First-principles data

At the PBE+D3(BJ) level, hexagonal In2SbBr (space group #187) shows a mean atomic volume of 40.8 A^3/atom.

According to DFT-PBEsol, Ti2TaCu3 (space group P3m1) has a mean atomic volume of 14.4 A^3/atom.

At the SevenNet-l3i5 (machine-learned potential) level, tetragonal BaPbRu2O6 (space group #121) shows a mean atomic volume of 13.1 A^3/atom.

According to PET-OMat-S (machine-learned potential), monoclinic Fe2CoNiB4 (space group #6) ((001) plane strained biaxially by +2%) has a mean atomic volume of 8.0 A^3/atom.

According to rigid-ion Morse (force field), orthorhombic ordered Mg0.5Zn0.5O (space group #31) ((001) plane strained biaxially by +2%) has a mean atomic volume of 11.8 A^3/atom.

According to DFT-PBEsol, tetragonal Ni3Ag3Sn2 (space group #99) (external pressure of 6 GPa) has a mean atomic volume of 14.6 A^3/atom.

According to DFT-PBEsol, tetragonal FeCoNi (space group #107) has a mean atomic volume of 10.7 A^3/atom.

At the SevenNet-0 (machine-learned potential) level, Si2GeSn (space group Cm) shows a mean atomic volume of 24.6 A^3/atom.

At the DFT-PBE level, WC-type MoN (space group #187) shows a mean atomic volume of 10.2 A^3/atom. When MoN (P63mc) is measured, the volume is 10.01 Å³/atom (diffraction).

According to DFT-PBEsol, hexagonal MgAuGa (space group #189) has a mean atomic volume of 17.4 A^3/atom. In experiments on it, the volume is 17.62 Å³/atom (296 K, diffraction).

According to SevenNet-l3i5 (machine-learned potential), Ruddlesden–Popper Sr3Ru2O7 (space group #139) (uniaxially strained by -0.75% along [110]) has a mean atomic volume of 13.5 A^3/atom. In experiments on unstrained Sr3Ru2O7 (I4/mmm), the volume is 12.96 Å³/atom (diffraction).

According to DFT-PBEsol, tetragonal Fe6NiPt (space group #123) has a mean atomic volume of 11.8 A^3/atom.

At the SevenNet-0 (machine-learned potential) level, orthorhombic CaMgO2 (space group #74) shows a mean atomic volume of 12.0 A^3/atom.

According to PBE+D3(BJ), monoclinic ordered As2S1.5Se1.5 (space group #8) ((100) plane strained biaxially by -1.5%) has a mean atomic volume of 21.2 A^3/atom.

According to PET-OMAD-S (machine-learned potential), monoclinic PdNiSi2 (space group #4) ((010) plane strained biaxially by -0.5%) has a mean atomic volume of 12.6 A^3/atom.

At the PET-OMAD-S (machine-learned potential) level, trigonal ordered HgS0.25Se0.75 (space group #156) ((0001) plane strained biaxially by -2.4%) shows a mean atomic volume of 27.2 A^3/atom.